First-principles data

According to r2SCAN+rVV10, the (110) ordered K₀.₅Na₀.₅In₀.₅Al₀.₅F₃ surface in F4̄3m, no. 216 has a semilocal ionisation energy of 5.26 eV and a semilocal electron affinity of 0.79 eV.
At the r2SCAN+rVV10 level, the (001) CuSrF₄ surface in Pnma, no. 62 shows a semilocal ionisation energy of 6.17 eV and a semilocal electron affinity of 4.99 eV.
According to r²SCAN, the (110) AlTlNaKF₆ surface in F4̄3m, no. 216 (remark: about 1.5 eV less on a face of like energy) has a semilocal ionisation energy of 6.74 eV and a semilocal electron affinity of 0.84 eV.
According to r2SCAN+U+rVV10, the (0001) Mn₂O₇Se surface in P3̄, no. 147 (remark: about 0.7 eV less on a face of like energy) has a semilocal ionisation energy of 8.67 eV and a semilocal electron affinity of 7.22 eV.
According to r²SCAN, the (112̄0) AlYO₃ surface in R3̄c, no. 167 (against: GaAs) (remark: about 0.8 eV less on a face of like energy) has a semilocal ionisation energy of 6.99 eV and a semilocal electron affinity of 1.30 eV.
According to r²SCAN, the (221̄) ScBi₂LuO₈ surface in C2/c, no. 15 has a semilocal ionisation energy of 7.59 eV and a semilocal electron affinity of 6.27 eV.
At the r²SCAN level, the (001) RaBa₁₂O₂₀ surface in I4/mmm, no. 139 shows a semilocal ionisation energy of 2.54 eV and a semilocal electron affinity of 0.58 eV.
According to r2SCAN+rVV10, the (110) chalcopyrite MgSiAs₂ surface in I4̄2d, no. 122 (against: water) has a semilocal ionisation energy of 5.33 eV and a semilocal electron affinity of 3.89 eV.
At the r2SCAN+rVV10 level, the (0001) Au₃ZnO₄ surface in R3̄m, no. 166 (remark: a learned potential puts a cut that couldn't be used 0.35 J/m² lower) shows a semilocal ionisation energy of 6.32 eV and a semilocal electron affinity of 5.66 eV.
At the r²SCAN level, the (010) surface of Ca2DyTaO6 in Pc (against: GaAs) (remark: 4f levels left out) shows a semilocal ionisation energy of 6.46 eV and a semilocal electron affinity of 1.48 eV.
At the r2SCAN+rVV10 level, the (011̄2) AlAgF₆ surface in R3̄, no. 148 (atoms: as cut) shows a semilocal ionisation energy of 10.21 eV and a semilocal electron affinity of 8.85 eV.
At the r2SCAN+rVV10 level, the (112̄0) RbClO₄ surface in P3̄m1, no. 164 (atoms: as cut) shows a semilocal ionisation energy of 7.74 eV and a semilocal electron affinity of 1.26 eV.
According to r2SCAN+rVV10, the (010) surface of Li2PbTeO6 in Pnn2 has a semilocal ionisation energy of 8.22 eV and a semilocal electron affinity of 6.52 eV.
According to r²SCAN, the (11-20) surface of GaAl3O6 in R-3 has a semilocal ionisation energy of 8.59 eV and a semilocal electron affinity of 2.76 eV.
According to r2SCAN+rVV10, the (001) surface of Cs7SbTe2 in P21/m has a semilocal ionisation energy of 1.53 eV and a semilocal electron affinity of 0.84 eV.
According to r²SCAN, the (101̄0) MgY₈CaSi₆O₂₆ surface in P3, no. 143 (remark: about 2.0 eV more on a face of like energy; a learned potential puts a cut that couldn't be used 0.33 J/m² lower) has a semilocal ionisation energy of 5.54 eV and a semilocal electron affinity of 0.17 eV.
According to r²SCAN, the (31-42) surface of Ba12SrO6(O2)7 in R-3 has a semilocal ionisation energy of 3.62 eV and a semilocal electron affinity of -0.22 eV.
According to r2SCAN+rVV10, the (010) ZnLi₂GeSe₂S₂ surface in Pmn2₁, no. 31 (against: water) has a semilocal ionisation energy of 5.89 eV and a semilocal electron affinity of 3.46 eV.
According to r2SCAN+rVV10, the (101̄0) hexagonal CdS surface (atoms: as cut) has a semilocal ionisation energy of 5.50 eV and a semilocal electron affinity of 3.89 eV. Measurements on CdS (P63mc) find an ionisation energy of 7.26 eV (photoemission) and an electron affinity of 4.5 eV (n-type).
At the r2SCAN+rVV10 level, the (110) AlCd₂LiTe₄ surface in I4̄2m, no. 121 (remark: about 0.4 eV less on a face of like energy) shows a semilocal ionisation energy of 5.78 eV and a semilocal electron affinity of 3.53 eV.
At the r2SCAN+rVV10 level, the (0001) H₆Si₂C₂O₃ surface in P321, no. 150 shows a semilocal ionisation energy of 6.98 eV and a semilocal electron affinity of 1.24 eV.
At the r2SCAN+rVV10 level, the (100) Li₂SiTeSe₂ surface in Cmc2₁, no. 36 (against: water) shows a semilocal ionisation energy of 5.61 eV and a semilocal electron affinity of 3.27 eV.
According to r2SCAN+rVV10, the (001) ordered InPSe₁.₅S₂.₅ surface in P2₁, no. 4 (remark: about 0.4 eV less on a face of like energy) has a semilocal ionisation energy of 6.58 eV and a semilocal electron affinity of 4.37 eV.
At the r2SCAN+rVV10 level, the (101) surface of KPb5GaO12 in C2/m (remark: about 0.7 eV more on a face of like energy) shows a semilocal ionisation energy of 6.68 eV and a semilocal electron affinity of 5.75 eV.
According to r2SCAN+rVV10, the (001) ordered W₀.₅Mo₀.₅O₃ surface in P2₁/m, no. 11 has a semilocal ionisation energy of 8.77 eV and a semilocal electron affinity of 6.96 eV.
At the r2SCAN+rVV10 level, the (001) Ge₃Se₅F₂ surface in P2₁, no. 4 (remark: the crystal distorts in a learned potential) shows a semilocal ionisation energy of 7.67 eV and a semilocal electron affinity of 5.91 eV.
According to r2SCAN+rVV10, the (110) TiSi₇C₈ surface in F4̄3m, no. 216 (remark: from the mean of two faces 0.9 eV apart) has a semilocal ionisation energy of 6.06 eV and a semilocal electron affinity of 3.87 eV.
At the r2SCAN+rVV10 level, the (0001) CdBi₉Ca₄SbO₃₀ surface in P3, no. 143 shows a semilocal ionisation energy of 8.05 eV and a semilocal electron affinity of 6.63 eV.
At the r2SCAN+rVV10 level, the (010) CrCuO₄ surface in Cmcm, no. 63 shows a semilocal ionisation energy of 7.73 eV and a semilocal electron affinity of 7.11 eV.
At the r2SCAN+rVV10 level, the (100) Fr₃SbTe₃ surface in P2₁3, no. 198 (remark: about 0.6 eV more on a face of like energy) shows a semilocal ionisation energy of 4.07 eV and a semilocal electron affinity of 2.10 eV.
At the r2SCAN+rVV10 level, the (010) GeSi₁₇C₁₈ surface in Pm, no. 6 (against: water) shows a semilocal ionisation energy of 5.94 eV and a semilocal electron affinity of 3.47 eV.
At the r2SCAN+rVV10 level, the (100) surface of Rb4NaCuO3 in Immm (remark: the crystal distorts in a learned potential) shows a semilocal ionisation energy of 1.12 eV and a semilocal electron affinity of -0.13 eV.